Calculated properties

Within r²SCAN, VBaAsO$_6$ (P312) is found to have a directional harmonic mean hole mass ⟨1/m$_h$*⟩⁻¹ of 2.061 m_e. Pb$_2$As$_2$STe$_4$ (R3m) was studied in rVV10, where its G$_H$ equals 10.93 GPa, its Young's modulus (Voigt–Reuss–Hill average) equals 29.72 GPa, its c$_{11}$ equals 64.46 GPa, its c$_{12}$ equals 26.39 GPa and its c$_{13}$ equals 24.38 GPa. MgCu2SnSe4 (I-4) (+1.5% shear strain between [110] and [001]) was studied in rSCAN, where its calculated min. direct gap equals 0.244 eV. Within N12, strontium disulfide (Immm) (in the unit cell of BaS$_2$) (remark: without LO-TO splitting) is found to have a maximum zone-center phonon frequency (no LO-TO splitting) of 475 cm-1. In experiments on SrS2 (C2/c), the highest zone-centre phonon is 474 cm⁻¹ (nanostructure, Raman). Within HSE, Zn$_3$Cd$_2$S$_2$Se$_3$ (Imm2) is found to have a calculated E$_{gap}$ of 2.02 eV. Within PET-OMAD-S (machine-learned potential), ruthenium dinitride (Pnnm) (at 6 gigapascals) is found to have an average volume per atom of 8.6 Å³ per atom. Within HSE, ordered Hg$_{0.75}$Zn$_{0.25}$Se (R3m) is found to have an average volume per atom of 27.8 Å³ per atom. AuSr$_2$As (R3m) was studied in PBEsol+D3(BJ), where its formation energy from the elements equals -0.79 eV/atom.